DFT results

[Boltzmann equation in r²SCAN] La2Pt2O7 in #227, temperature: 300: mean lattice thermal conductivity in r2SCAN at 300 K = 12.4 W/(m K), lattice thermal conductivity in its worst direction at 300 K by the Boltzmann equation in r2SCAN = 12.40 W/(m K), ratio of the best direction's lattice thermal conductivity to the worst's at 300 K by the Boltzmann equation in r2SCAN = 1.00, mean width of the phonons, as a share of their frequency, in r2SCAN at 300 K = 1.6 %, share of the lattice thermal conductivity that is tunnelling between modes at 300 K by the Boltzmann equation in r2SCAN = 3.47 %
[Boltzmann equation in r²SCAN] CuGaTeS in I212121, temperature: 300: mean lattice thermal conductivity in r2SCAN at 300 K = 5.5 W/(m K), lattice thermal conductivity in its worst direction at 300 K by the Boltzmann equation in r2SCAN = 5.29 W/(m K), ratio of the best direction's lattice thermal conductivity to the worst's at 300 K by the Boltzmann equation in r2SCAN = 1.09, mean width of the phonons, as a share of their frequency, at 300 K by the Boltzmann equation in r2SCAN = 2.80 %, share of the lattice thermal conductivity that is tunnelling between modes at 300 K by the Boltzmann equation in r2SCAN = 2.02 %
[Boltzmann equation in r²SCAN] MgGa2SnN4 in #31, temperature: 300: mean lattice thermal conductivity in r2SCAN at 300 K = 59.0 W/(m K), lattice thermal conductivity in its worst direction at 300 K by the Boltzmann equation in r2SCAN = 56.80 W/(m K), ratio of the best direction's lattice thermal conductivity to the worst's at 300 K by the Boltzmann equation in r2SCAN = 1.10, mean width of the phonons, as a share of their frequency, at 300 K by the Boltzmann equation in r2SCAN = 0.42 %, share of the lattice thermal conductivity that is tunnelling between modes at 300 K by the Boltzmann equation in r2SCAN = 0.21 %
[Boltzmann equation in r²SCAN] MgCd2O3 in #164, temperature: 300: mean lattice thermal conductivity in r2SCAN at 300 K = 6.35 W/(m K), lattice thermal conductivity in its worst direction at 300 K by the Boltzmann equation in r2SCAN = 5.97 W/(m K), ratio of the best direction's lattice thermal conductivity to the worst's at 300 K by the Boltzmann equation in r2SCAN = 1.10, mean width of the phonons, as a share of their frequency, at 300 K by the Boltzmann equation in r2SCAN = 3.47 %, share of the lattice thermal conductivity that is tunnelling between modes at 300 K by the Boltzmann equation in r2SCAN = 6.71 %
[Boltzmann equation in r²SCAN] zinc blende GaAs, temperature: 300: mean lattice thermal conductivity in r2SCAN at 300 K = 44.3 W/(m K), lattice thermal conductivity in its worst direction at 300 K by the Boltzmann equation in r2SCAN = 44.30 W/(m K), ratio of the best direction's lattice thermal conductivity to the worst's at 300 K by the Boltzmann equation in r2SCAN = 1.00, mean width of the phonons, as a share of their frequency, at 300 K by the Boltzmann equation in r2SCAN = 0.47 %, share of the lattice thermal conductivity that is tunnelling between modes at 300 K by the Boltzmann equation in r2SCAN = 0.29 % [experimental value: thermal conductivity 0.46 W/(cm K) (high resistivity)]
[Boltzmann equation in r²SCAN] PbHg2O4 in #55, temperature: 300 (remark: without scattering by electrons): mean lattice thermal conductivity in r2SCAN at 300 K = 1.96 W/(m K), lattice thermal conductivity in its worst direction at 300 K by the Boltzmann equation in r2SCAN = 1.56 W/(m K), ratio of the best direction's lattice thermal conductivity to the worst's at 300 K by the Boltzmann equation in r2SCAN = 1.75
[Boltzmann equation in r²SCAN] hexagonal La2O2S in #164, temperature: 300: mean lattice thermal conductivity in r2SCAN at 300 K = 10.65 W/(m K), lattice thermal conductivity in its worst direction at 300 K by the Boltzmann equation in r2SCAN = 8.61 W/(m K), ratio of the best direction's lattice thermal conductivity to the worst's at 300 K by the Boltzmann equation in r2SCAN = 1.36, mean width of the phonons, as a share of their frequency, at 300 K by the Boltzmann equation in r2SCAN = 1.71 %, share of the lattice thermal conductivity that is tunnelling between modes at 300 K by the Boltzmann equation in r2SCAN = 1.21 % [experimental value: thermal conductivity 0.05 W/(cm K) (hexagonal, single crystal)]
[Boltzmann equation in r²SCAN] MgZn2Se3 in #44, temperature: 300: mean lattice thermal conductivity in r2SCAN at 300 K = 13.59 W/(m K), lattice thermal conductivity in its worst direction at 300 K by the Boltzmann equation in r2SCAN = 13.02 W/(m K), ratio of the best direction's lattice thermal conductivity to the worst's at 300 K by the Boltzmann equation in r2SCAN = 1.12, mean width of the phonons, as a share of their frequency, at 300 K by the Boltzmann equation in r2SCAN = 0.85 %, share of the lattice thermal conductivity that is tunnelling between modes at 300 K by the Boltzmann equation in r2SCAN = 0.67 % [experimental value: MgZn2Se3 (alloy, P63mc): thermal conductivity 2.287 W/(m K) (295 K, photopyroelectric calorimetry)]
[Boltzmann equation in r²SCAN] chalcopyrite CdGeAs2, temperature: 300: mean lattice thermal conductivity in r2SCAN at 300 K = 7.26 W/(m K), lattice thermal conductivity in its worst direction at 300 K by the Boltzmann equation in r2SCAN = 7.20 W/(m K), ratio of the best direction's lattice thermal conductivity to the worst's at 300 K by the Boltzmann equation in r2SCAN = 1.02, mean width of the phonons, as a share of their frequency, at 300 K by the Boltzmann equation in r2SCAN = 1.30 %, share of the lattice thermal conductivity that is tunnelling between modes at 300 K by the Boltzmann equation in r2SCAN = 1.65 % [experimental value: thermal conductivity 8.32 W/(m K) (300 K)]
[Boltzmann equation in r²SCAN] Cd2ZnS3 in #36, temperature: 300: mean lattice thermal conductivity in r2SCAN at 300 K = 8.8 W/(m K), lattice thermal conductivity in its worst direction at 300 K by the Boltzmann equation in r2SCAN = 8.17 W/(m K), ratio of the best direction's lattice thermal conductivity to the worst's at 300 K by the Boltzmann equation in r2SCAN = 1.14, mean width of the phonons, as a share of their frequency, at 300 K by the Boltzmann equation in r2SCAN = 0.94 %, share of the lattice thermal conductivity that is tunnelling between modes at 300 K by the Boltzmann equation in r2SCAN = 0.96 %
[Boltzmann equation in r²SCAN] Cu2ZnSiTe2Se2 in #1, temperature: 300: mean lattice thermal conductivity in r2SCAN at 300 K = 5.45 W/(m K), lattice thermal conductivity in its worst direction at 300 K by the Boltzmann equation in r2SCAN = 5.26 W/(m K), ratio of the best direction's lattice thermal conductivity to the worst's at 300 K by the Boltzmann equation in r2SCAN = 1.09, mean width of the phonons, as a share of their frequency, at 300 K by the Boltzmann equation in r2SCAN = 1.80 %, share of the lattice thermal conductivity that is tunnelling between modes at 300 K by the Boltzmann equation in r2SCAN = 1.61 %
[Boltzmann equation in r²SCAN] ordered Cd0.2Zn0.8Te in #82, temperature: 300: mean lattice thermal conductivity in r2SCAN at 300 K = 8 W/(m K), lattice thermal conductivity in its worst direction at 300 K by the Boltzmann equation in r2SCAN = 7.52 W/(m K), ratio of the best direction's lattice thermal conductivity to the worst's at 300 K by the Boltzmann equation in r2SCAN = 1.10, mean width of the phonons, as a share of their frequency, at 300 K by the Boltzmann equation in r2SCAN = 1.09 %, share of the lattice thermal conductivity that is tunnelling between modes at 300 K by the Boltzmann equation in r2SCAN = 1.40 %
[Boltzmann equation in r²SCAN] MgZrN2 in #156, temperature: 300: mean lattice thermal conductivity in r2SCAN at 300 K = 21.68 W/(m K), lattice thermal conductivity in its worst direction at 300 K by the Boltzmann equation in r2SCAN = 17.72 W/(m K), ratio of the best direction's lattice thermal conductivity to the worst's at 300 K by the Boltzmann equation in r2SCAN = 1.34, mean width of the phonons, as a share of their frequency, at 300 K by the Boltzmann equation in r2SCAN = 1.40 %, share of the lattice thermal conductivity that is tunnelling between modes at 300 K by the Boltzmann equation in r2SCAN = 0.89 %
[Boltzmann equation in r²SCAN] Cu2CdSnSeS3 in #8, temperature: 300: mean lattice thermal conductivity in r2SCAN at 300 K = 5.43 W/(m K), lattice thermal conductivity in its worst direction at 300 K by the Boltzmann equation in r2SCAN = 4.85 W/(m K), ratio of the best direction's lattice thermal conductivity to the worst's at 300 K by the Boltzmann equation in r2SCAN = 1.21, mean width of the phonons, as a share of their frequency, at 300 K by the Boltzmann equation in r2SCAN = 3.12 %, share of the lattice thermal conductivity that is tunnelling between modes at 300 K by the Boltzmann equation in r2SCAN = 1.92 %
[Boltzmann equation in r²SCAN] Na2Mg2O3 in #14, temperature: 300: mean lattice thermal conductivity in r2SCAN at 300 K = 2.54 W/(m K), lattice thermal conductivity in its worst direction at 300 K by the Boltzmann equation in r2SCAN = 1.98 W/(m K), ratio of the best direction's lattice thermal conductivity to the worst's at 300 K by the Boltzmann equation in r2SCAN = 1.77, mean width of the phonons, as a share of their frequency, at 300 K by the Boltzmann equation in r2SCAN = 6.09 %, share of the lattice thermal conductivity that is tunnelling between modes at 300 K by the Boltzmann equation in r2SCAN = 29.42 %
[Boltzmann equation in r²SCAN] CuTaO3 in #167, temperature: 300: mean lattice thermal conductivity in r2SCAN at 300 K = 4.52 W/(m K), lattice thermal conductivity in its worst direction at 300 K by the Boltzmann equation in r2SCAN = 4.35 W/(m K), ratio of the best direction's lattice thermal conductivity to the worst's at 300 K by the Boltzmann equation in r2SCAN = 1.12, mean width of the phonons, as a share of their frequency, at 300 K by the Boltzmann equation in r2SCAN = 4.69 %, share of the lattice thermal conductivity that is tunnelling between modes at 300 K by the Boltzmann equation in r2SCAN = 13.33 %
[Boltzmann equation in r²SCAN] ZnBe3Te4 in #121, temperature: 300: mean lattice thermal conductivity in r2SCAN at 300 K = 21.62 W/(m K), lattice thermal conductivity in its worst direction at 300 K by the Boltzmann equation in r2SCAN = 20.23 W/(m K), ratio of the best direction's lattice thermal conductivity to the worst's at 300 K by the Boltzmann equation in r2SCAN = 1.10, mean width of the phonons, as a share of their frequency, in r2SCAN at 300 K = 0.5 %, share of the lattice thermal conductivity that is tunnelling between modes at 300 K by the Boltzmann equation in r2SCAN = 0.35 %
[Boltzmann equation in r²SCAN] LuInO3 in #73, temperature: 300: mean lattice thermal conductivity in r2SCAN at 300 K = 10.39 W/(m K), lattice thermal conductivity in its worst direction at 300 K by the Boltzmann equation in r2SCAN = 9.74 W/(m K), ratio of the best direction's lattice thermal conductivity to the worst's at 300 K by the Boltzmann equation in r2SCAN = 1.13, mean width of the phonons, as a share of their frequency, at 300 K by the Boltzmann equation in r2SCAN = 1.74 %, share of the lattice thermal conductivity that is tunnelling between modes at 300 K by the Boltzmann equation in r2SCAN = 6.23 %
[Boltzmann equation in r²SCAN] Tb7Cu3Te12 in #157, temperature: 300: mean lattice thermal conductivity in r2SCAN at 300 K = 1.63 W/(m K), lattice thermal conductivity in its worst direction at 300 K by the Boltzmann equation in r2SCAN = 1.20 W/(m K), ratio of the best direction's lattice thermal conductivity to the worst's at 300 K by the Boltzmann equation in r2SCAN = 1.55, mean width of the phonons, as a share of their frequency, at 300 K by the Boltzmann equation in r2SCAN = 1.83 %, share of the lattice thermal conductivity that is tunnelling between modes at 300 K by the Boltzmann equation in r2SCAN = 8.74 %
[Boltzmann equation in r²SCAN] Al6C3N2 in #166, temperature: 300: mean lattice thermal conductivity in r2SCAN at 300 K = 24.38 W/(m K), lattice thermal conductivity in its worst direction at 300 K by the Boltzmann equation in r2SCAN = 22.23 W/(m K), ratio of the best direction's lattice thermal conductivity to the worst's at 300 K by the Boltzmann equation in r2SCAN = 1.15, mean width of the phonons, as a share of their frequency, in r2SCAN at 300 K = 1.3 %, share of the lattice thermal conductivity that is tunnelling between modes at 300 K by the Boltzmann equation in r2SCAN = 2.42 %
[Boltzmann equation in r²SCAN] Cd3BeTe4 in #121, temperature: 300: mean lattice thermal conductivity in r2SCAN at 300 K = 4.4 W/(m K), lattice thermal conductivity in its worst direction at 300 K by the Boltzmann equation in r2SCAN = 3.88 W/(m K), ratio of the best direction's lattice thermal conductivity to the worst's at 300 K by the Boltzmann equation in r2SCAN = 1.19, mean width of the phonons, as a share of their frequency, at 300 K by the Boltzmann equation in r2SCAN = 1.10 %, share of the lattice thermal conductivity that is tunnelling between modes at 300 K by the Boltzmann equation in r2SCAN = 1.89 %
[Boltzmann equation in r²SCAN] Cu2InBS4 in #121, temperature: 300: mean lattice thermal conductivity in r2SCAN at 300 K = 6.16 W/(m K), lattice thermal conductivity in its worst direction at 300 K by the Boltzmann equation in r2SCAN = 4.86 W/(m K), ratio of the best direction's lattice thermal conductivity to the worst's at 300 K by the Boltzmann equation in r2SCAN = 1.40, mean width of the phonons, as a share of their frequency, at 300 K by the Boltzmann equation in r2SCAN = 2.17 %, share of the lattice thermal conductivity that is tunnelling between modes at 300 K by the Boltzmann equation in r2SCAN = 2.25 %
[Boltzmann equation in r²SCAN] Cr2SiO5 in #141, temperature: 300 (remark: without scattering by spins): mean lattice thermal conductivity in r2SCAN at 300 K = 28.29 W/(m K), lattice thermal conductivity in its worst direction at 300 K by the Boltzmann equation in r2SCAN = 15.57 W/(m K), ratio of the best direction's lattice thermal conductivity to the worst's at 300 K by the Boltzmann equation in r2SCAN = 2.23
[Boltzmann equation in r²SCAN] BaSeF in #64, temperature: 300: mean lattice thermal conductivity in r2SCAN at 300 K = 1.67 W/(m K), lattice thermal conductivity in its worst direction at 300 K by the Boltzmann equation in r2SCAN = 1.35 W/(m K), ratio of the best direction's lattice thermal conductivity to the worst's at 300 K by the Boltzmann equation in r2SCAN = 1.36, mean width of the phonons, as a share of their frequency, at 300 K by the Boltzmann equation in r2SCAN = 3.62 %, share of the lattice thermal conductivity that is tunnelling between modes at 300 K by the Boltzmann equation in r2SCAN = 10.95 %